At the DFT-r2SCAN level, AgV2AsO8 (P-3m1) shows a mean Bader charge (Ag) of 0.79 e, a mean Bader charge (V) of 2.29 e, a mean Bader charge (As) of 3.06 e and a mean Bader charge (O) of -1.05 e.
According to DFT-r2SCAN, NbMg$_2$N$_3$ (C2/c) has an elastic constant (C44) of 59.1 GPa, an elastic constant (C55) of 110 GPa, an elastic constant (C66) of 110 GPa, an elastic constant (C15) of 11.8 GPa, an elastic constant (C25) of 14.4 GPa and an elastic constant (C35) of -56.2 GPa.
According to r²SCAN shifted to the HSE06 gap, RbZn$_2$BO$_3$Cl$_2$ (R32) has a refractive index at 589 nm (across c) of 1.56 and a refractive index at 589 nm (along c) of 1.57.
According to DFT-r2SCAN, Al$_2$Zn$_3$Pd$_4$ (C2/m) has an elastic constant (C44) of 60.7 GPa, an elastic constant (C55) of 48.1 GPa, an elastic constant (C66) of 84.3 GPa, an elastic constant (C15) of 29.6 GPa, an elastic constant (C25) of -19.0 GPa and an elastic constant (C35) of -13.6 GPa.
According to DFT-r2SCAN, FePd5As (P4/mmm) has a mean Bader basin volume (Fe) of 11.1 Å³, a mean Bader basin volume (Pd) of 16.4 Å³ and a mean Bader basin volume (As) of 14.3 Å³.
According to DFT-r2SCAN, VNbB$_2$ (Amm2) has a computed band gap of 0.00 eV.
At the DFT-r2SCAN level, VWFe (P4/nmm) shows a resistivity times mean free path along worst axis of 15.1 ×10⁻¹⁶ Ω m² and a spin polarisation of current of -12 %.
At the DFT-r2SCAN level, SnBa$_2$OF$_6$ (Cc) shows an energy above hull of 4 meV/atom, a cohesive energy of 5.05 eV/atom, a density of 5.43 g/cm³ and a formation energy with spin-orbit coupling of -3.505 eV/atom.
According to DFT-r2SCAN, Ni$_4$As$_3$SeS$_4$ (R3) has a mean Bader basin volume (Ni) of 10.9 Å³, a mean Bader basin volume (As) of 17.6 Å³, a mean Bader basin volume (Se) of 19.0 Å³ and a mean Bader basin volume (S) of 18.1 Å³.
According to DFT-r2SCAN, AlAu$_3$Pd (C2/m) has a mean Bader charge (Pd) of -0.51 e, a mean Bader charge (Au) of -0.50 e and a mean Bader charge (Al) of 2.02 e.
At the DFT-r2SCAN level, Pd$_6$Sr$_2$Sb$_3$ (P$\bar{6}$2m) shows a bulk modulus of 83 GPa.
According to DFT-r2SCAN, SnZnCa$_2$ (Amm2) has a plasma frequency of 2.91 eV, a rms Fermi velocity of 4.39 ×10⁵ m/s, a resistivity times mean free path of 27.0 ×10⁻¹⁶ Ω m², a lowest plasma frequency of 2.60 eV, a highest plasma frequency of 3.09 eV and a resistivity times mean free path along best axis of 23.2 ×10⁻¹⁶ Ω m².
Experimentally, V2O3 (C2/c) has a band gap of 0.6 eV (at an unstated temperature). According to DFT-HSE06, V2O3 (P1) has a computed band gap of 2.92 eV.
According to r²SCAN+rVV10, C$_{11}$H$_{21}$O$_2$P (P$\bar{1}$) has a hole mass (along a) of 1.7 m_e and a hole mass (at 7° from [01−1]) of 38 m_e.
According to DFT-r2SCAN, Sn$_3$ZnBa (I4mm) has an electrons per atom (filled shells, Ba 5p) of 6.0, a band centre from the Fermi level (filled shells, Ba 5p) of -14.43 eV, an electrons per atom (filled shells, Zn 3d) of 10, a band centre from the Fermi level (filled shells, Zn 3d) of -7.78 eV, an electrons per atom (filled shells, Sn 5s) of 1.6 and a band centre from the Fermi level (filled shells, Sn 5s) of -7.31 eV.
According to r²SCAN+U, UK$_3$I$_2$Br$_6$ (C2/m) has a field gradient Vzz (I) of 4.51 ×10²¹ V/m², a field gradient's asymmetry (I) of 0.71, a quadrupole coupling size (I) of 75.0 MHz and a highest NQR line (I) of 20.8 MHz.
According to DFT-r2SCAN, Al$_{12}$Cu$_7$Mg$_2$ (P$\bar{6}$) (remark: metallic, and in good metals electrons carry most of the heat) has a bulk over shear modulus of 2.44, a longitudinal sound speed of 5.51 km/s, a transverse sound speed of 2.84 km/s, a mean sound speed of 3.18 km/s, a Debye temperature of 385 K and a minimum lattice thermal conductivity of 1.0 W/(m K).
According to DFT-r2SCAN, GaPt$_6$Y$_2$ (C2/m) has a computed band gap with spin-orbit coupling of 0.00 eV.
At the r²SCAN+rVV10 level, MnY₃K₄S₈ (R3̄m, #166) shows an energy of formation of -1.90 eV per atom.
At the r²SCAN shifted to the HSE06 gap level, PdGeSbO$_6$ (C2/c) shows a refractive index at 589 nm (at 26° from a) of 3.04, a refractive index at 589 nm (along b) of 3.22 and a refractive index at 589 nm (at 25° from c) of 3.49.
According to DFT-r2SCAN, ReKF$_6$ (R$\bar{3}$m) has a field gradient Vzz (K) of 1.41 ×10²¹ V/m², a field gradient's asymmetry (K) of 0.25, a quadrupole coupling size (K) of 2.05 MHz, a highest NQR line (K) of 1.04 MHz, a field gradient Vzz (Re) of 32.3 ×10²¹ V/m² and a field gradient's asymmetry (Re) of 0.66.
According to DFT-r2SCAN, ScTiAl4 (F-43m) has a net moment of 0.15 μB per atom.
According to DFT-HSE06, C21H14NOP (P21) has a computed band gap of 3.06 eV.
At the r²SCAN+rVV10 level, Sc$_2$BaTe$_4$ (Pnma) shows an electron density of states mass of 0.65 m_e, an effective density of conduction states at 300 K of 1.3e+19 per cm³, a distance to the next conduction band of 0.14 eV, a hole mass of 0.45 m_e, a hole density of states mass of 0.66 m_e and an effective density of valence states at 300 K of 1.3e+19 per cm³.